Simulation summary

hybrid DFT (HSE06) run on CaMgAg [I4mm] finished: volume = 25.0 Å³ per atom
hybrid DFT (HSE06) run on BaPdGe3 [No. 107], pressure: 0.5 GPa finished: volume = 21.5 Å³ per atom
DFT (LDA) run on ordered Zr0.5Ti0.5S2 [No. 164], (0001) biaxial strain, ε = -2.25% finished: volume = 18.3 Å³ per atom
MEAM (force field) run on TiN, (111) biaxial strain, ε = -1% finished: volume = 9.4 Å³ per atom [experimental value: unstrained TiN (Fm-3m): volume = 9.49 Å³/atom (diffraction)]
MACE-MPA-0 (machine-learned potential) run on GdNi2 [Fd-3m] finished: volume = 15.6 Å³ per atom
DFT-PBEsol run on SnTe [No. 194] finished: volume = 31.6 Å³ per atom [experimental value: SnTe (Fm-3m): volume = 31.55 Å³/atom (diffraction)]
rVV10 run on Zn2Al2Se5 [No. 164] finished: volume = 23.5 Å³ per atom
PET-OMAD-S (machine-learned potential) run on LaV2Si2C [No. 123] finished: volume = 15.0 Å³ per atom
DFT (r2SCAN) run on MgTiCuZn [No. 216], (110) biaxial strain, ε = +3% finished: volume = 15.7 Å³ per atom
DFT-PBEsol run on ordered Fe4CoSn0.5Si0.5 [No. 139] finished: volume = 11.5 Å³ per atom
SevenNet-0 (machine-learned potential) run on YSbSe [I4/mmm] finished: volume = 26.0 Å³ per atom
N12 run on In3Ga3P4Sb2 [No. 156] finished: volume = 25.2 Å³ per atom